DFT results

| compound | symmetry | system | functional | remark | calculated energy gap [eV] | experimental value |
|---|---|---|---|---|---|---|
| AlPd<sub>7</sub> | #225 | - | DFT-HSE06 | - | 0.00 | - |
| TaBiBa<sub>2</sub>O<sub>6</sub> | #38 | - | rSCAN | - | 0.99 | TaBiBa2O6 (R-3): band gap 3.2 eV (film, 40 nm, optical absorption) |
| SrCu2Se4 | I41/a | +1.2% biaxial strain in the (001) plane | DFT-HSE06 | - | 0.00 | - |
| Ag<sub>6</sub>Ge<sub>2</sub>O<sub>7</sub> | #4 | -2% uniaxial deformation along [001] | DFT-HSE06 | - | 1.27 | - |
| C<sub>8</sub>H<sub>7</sub>ClO<sub>2</sub>Ru | #2 | at p = 2 GPa | HSE06+D3 | - | 3.99 | - |
| Cd3Pb3Se2Te4 | Cm | - | r2SCAN0 | - | 2.36 | - |
| Pt<sub>2</sub>TiS<sub>6</sub> | #148 | at p = 1.5 GPa | HSE06+D3 | - | 1.49 | - |
| Hg<sub>3</sub>ZnBeTe<sub>5</sub> | #6 | - | TASK | - | 0.66 | - |
| Hf2VS2Se4 | P-3m1 | - | r2SCAN+rVV10 | - | 0.00 | - |
| MgHg2Zn2S5 | C2221 | - | DFT-HSE06 | - | 1.77 | - |
| CrLaCl<sub>2</sub>F<sub>4</sub> | #139 | AFM, alternating (001) planes | DFT-HSE06 | - | 4.25 | - |
| Y2NBi | P4/nmm | +2.25% shear strain between [100] and [001] | OFR2 | - | 0.00 | - |
| NbBaP<sub>2</sub>O<sub>8</sub> | #164 | - | MS-B86bl | - | 0.00 | - |
| MoCaO<sub>4</sub> | #88 | at p = 16 GPa | SCAN | - | 3.65 | MoCaO4 (tetragonal scheelite, I41/a) at ambient pressure: band gap 3.79 eV (powder, UV-vis diffuse reflectance) |
| AgInS2 | Pmn21 | - | DFT-r2SCAN | - | 0.00 | AgInS2 (phase not stated): band gap 1.9 eV (300 K, thermal gap) |
| Cu<sub>3</sub>AsSe<sub>4</sub> | #215 | - | HSEsol | - | 0.00 | Cu3AsSe4 (I-42m): band gap 0.88 eV (298 K) |
| HgTe | P42/mnm | - | mBJ | doubtful: so small a gap may close between the k-points | 0.03 | HgTe (F-43m): band gap 0.0 eV (300 K) |
| CdS | P42/mnm | - | DFT (LDA) | - | 1.00 | CdS (hexagonal (greenockite)): band gap 2.42 eV (direct) |
| Y<sub>2</sub>MgSe<sub>4</sub> | #42 | - | DFT-HSE06 | doubtful: a label or description may not fit the structure that was computed | 0.40 | - |
| RhTi7 | Fm-3m | - | DFT-HSE06 | - | 0.00 | - |
| Sr<sub>3</sub>Ga<sub>3</sub>Ge<sub>2</sub>TaO<sub>14</sub> | #150 | - | DD-r2SCANH | - | 6.96 | - |
| Pt<sub>7</sub>Ru<sub>2</sub> | #162 | - | DFT-HSE06 | - | 0.00 | - |
| Al<sub>2</sub>GaScN<sub>4</sub> | #1 | - | DFT-HSE06 | - | 4.50 | - |
| Hg<sub>2</sub>Zn<sub>3</sub>MgTe<sub>6</sub> | #5 | +1.6% (001) biaxial strain, out-of-plane dimension fixed | DFT-r2SCAN | - | 0.92 | - |